clausthalite (PbSe), under 2 GPa / GFN1-xTB (tight binding) / volume: 25.5 Å³ per atom [measured: PbSe (Fm-3m) at ambient pressure: volume = 28.71 Å³/atom (diffraction)]
TaAl₂ (I4/mmm) / DFT (LDA) / volume: 15.9 Å³ per atom
NiSn₂ (P3̄m1) / DFT-PBEsol / volume: 19.8 Å³ per atom
rock-salt NbC / PET-OMAD-S (machine-learned potential) / volume: 11.0 Å³ per atom [measured: volume = 11.16 Å³/atom (diffraction)]
stishovite (SiO₂) (P4₂/mnm), uniaxial strain ε = -1% along [100] / RPBE+D3 / volume: 8.0 Å³ per atom [measured: unstrained SiO2 (P42/mnm): volume = 7.75 Å³/atom (diffraction)]
TaRhAl₂ (P4/mmm) / DFT-r2SCAN / volume: 15.1 Å³ per atom
HfMoN₂ (P6̄m2) / DFT-PBEsol / volume: 10.6 Å³ per atom
gamma-TiAl, under 15 GPa / MACE-MPA-0 (machine-learned potential) / volume: 14.7 Å³ per atom
RbLaO₂ (R3̄m), under 5 GPa / AM05 / volume: 18.4 Å³ per atom [measured: RbLaO2 (R-3m) at ambient pressure: volume = 19.82 Å³/atom (diffraction)]
Ti₂CSn MAX phase, uniaxial strain ε = -2% along [0001] / DFT (LDA) / volume: 14.1 Å³ per atom
NaTiSe2 (R-3m) / DFT (LDA) / volume: 19.5 Å³ per atom
Cu (Fm3̄m), biaxial ε_∥ = -2.4%, (001) plane / GFN1-xTB (tight binding) / volume: 13.8 Å³ per atom [measured: unstrained Cu (Fm-3m): volume = 11.81 Å³/atom (diffraction)]